Calculated properties

Task: estimate the GGA-PBEsol result for CsInO2 (P63/mmc, No. 194) (8 GPa).
Answer: volume 15.5 Å³ per atom

Q: What does GGA-PBEsol give for YSc3AlInN6 (Pmm2, No. 25) (+1.6% axial strain in the [100] direction)?
A: The electron effective mass is 0.36 m_e.

Task: estimate the r2SCAN+D3(BJ) result for KO3Br (R3m) (+2.4% uniaxial strain along [1-100]) (remark: without LO-TO splitting).
Answer: highest Γ-point phonon frequency 802 cm⁻¹

Q: What does GGA-PBE give for NaLiBa2As2 (P-62m, No. 189) (+3% equibiaxial strain in (10-10))?
A: The volume is 30.5 Å³ per atom.

Q: What does HSE give for PbSi2N4 (Cc, No. 9)?
A: The calculated bandgap energy is 2.20 eV.

Q: What does GGA-PBEsol give for Sr2BiAsO6 (I4/m, No. 87)?
A: The calculated smallest direct gap is 2.368 eV.

Task: estimate the GGA-PBEsol result for a nanosheet of HfTe2.
Answer: work function Φ 4.76 eV

Task: estimate the GGA-PBEsol result for Ge2HfSnO6 (P4/mmm, No. 123) (remark: doubtful).
Answer: reciprocal of the direction-averaged inverse hole effective mass 1.666 m_e

Q: What does LDA give for SbSI (Pnma, No. 62)?
A: The reciprocal of the direction-averaged inverse hole effective mass is 0.565 m_e.

Q: What does PET-OMat-S (machine-learned potential) give for Co5CuSn2 (Pmm2, No. 25)?
A: The bulk modulus B_0 is 141 GPa.

Task: estimate the WC result for PbCuO2 (P4/nmm, No. 129).
Answer: DOS within ~0.2 eV of E_F 0.259 states/eV per atom

Task: estimate the GGA-PBE result for V6AlP (Pm-3).
Answer: volume 13.2 Å³ per atom

Q: What does LDA give for Pb2SnTiO6 (Pmm2, No. 25)?
A: The electron effective mass is 0.76 m_e.

Task: estimate the GGA-PBEsol result for SO2 (P41212, No. 92).
Answer: one-third of the trace of the high-frequency dielectric tensor 2.538, static refractive index n(0) averaged over directions 1.593 and birefringence (n_e − n_o) 0.084
Experiment gives SO2 (Aea2) a refractive index of 1.48 (film, at 670 nm, 85 K, two-angle laser interferometry).

Q: What does rigid-ion Morse (force field) give for BaSrTi2O6 (P4/mmm, No. 123) (-1.5% axial strain in the [001] direction)?
A: The volume is 12.4 Å³ per atom.

Task: estimate the GGA-PBEsol result for Sn5Ge5Si6 (Cm) (+2.25% biaxial strain in the (001) plane).
Answer: energy relative to the unstrained structure 8.395 meV/atom and average in-plane normal stress (+ tensile, − compressive) 2.356 GPa

Q: What does GGA-PBE give for PbSnO2S (I4mm, No. 107)?
A: The volume is 18.1 Å³ per atom.

Task: estimate the optB88-vdW result for WMoS2Se2 (P3m1, No. 156) ((0001) in-plane biaxial strain of -3.6%, no out-of-plane cell relaxation) (remark: doubtful: the gap is so narrow that the bands may be inverted).
Answer: reciprocal of the direction-averaged inverse hole effective mass 0.858 m_e

Task: estimate the LDA result for MgZnO2 (P-4m2) (remark: without LO-TO splitting).
Answer: highest Γ-point phonon frequency 560 cm⁻¹

Task: estimate the LDA result for Ru2Ir3Si10 (I4/mmm, No. 139) (using the Ru2Co3Si10 cell parameters).
Answer: mean nearest-neighbour distance 2.343 Å and average Ir-site bond length (8 nearest neighbors) 2.355 Å

Task: estimate the GGA-PBEsol result for Sn2Si3 (Cm, No. 8) (remark: without LO-TO splitting).
Answer: highest Γ-point phonon frequency 468 cm⁻¹

Task: estimate the LDA result for CdHgCl4 (C2/m).
Answer: bulk modulus B_0 32 GPa

Task: estimate the GGA-PBE result for rhombohedral Bi (4.5 GPa).
Answer: volume 33.0 Å³ per atom
When Bi (R-3m) at ambient pressure is measured, the volume is 35.38 Å³/atom (diffraction).

Q: What does r2SCAN+rVV10 give for Ta5Nb (P2/m) (+1.5% biaxial strain in the (001) plane, other dimensions held)?
A: The calculated bandgap energy is 0.00 eV.

Task: estimate the LDA result for Ca4P2O (I4/mmm, No. 139) (using the Ca4As2O cell parameters).
Answer: stiffness matrix element C33 113.4 GPa, stiffness matrix element C44 40.95 GPa, polycrystalline Poisson's ratio ν (Hill average) 0.195, aggregate compressional wave velocity V_P 6.750 km/s, transverse acoustic velocity v_T in polycrystalline form 4.153 km/s and Debye temperature from elastic wave velocities 490.3 K

Q: What does Stillinger-Weber (force field) give for Cd2Zn6S7Se (Cm, No. 8)?
A: The volume is 21.4 Å³ per atom.

Q: What does SevenNet-l3i5+D3(BJ) (machine-learned potential) give for In7NP3As3 (Imm2, No. 44) (+0.75% equibiaxial strain in (001))?
A: The energy relative to the unstrained structure is 0.744 meV/atom and the average in-plane normal stress (+ tensile, − compressive) is 0.634 GPa.

Task: estimate the PET-OMat-S (machine-learned potential) result for CdZnS2 (P3m1, No. 156) (+3% equibiaxial strain in (0001)).
Answer: volume 24.0 Å³ per atom

Task: estimate the GGA-PBE result for BaSrRu2O6 (Amm2, No. 38) ((001) in-plane biaxial strain of +2.4%, no out-of-plane cell relaxation).
Answer: DOS within ~0.2 eV of E_F 0.657 states/eV per atom

Task: estimate the vdW-DF-C09 result for SrPbZrSnO6 (I-4, No. 82) (remark: doubtful: it includes the strain energy of another functional's geometry).
Answer: heat of formation -2.63 eV/atom

Task: estimate the optB88-vdW result for CdHgSSe (R3m).
Answer: heat of formation -0.52 eV/atom

Q: What does GGA-PBEsol give for Li5Cl4Br (Immm, No. 71) (+2.4% equibiaxial strain in (010))?
A: The volume is 17.5 Å³ per atom.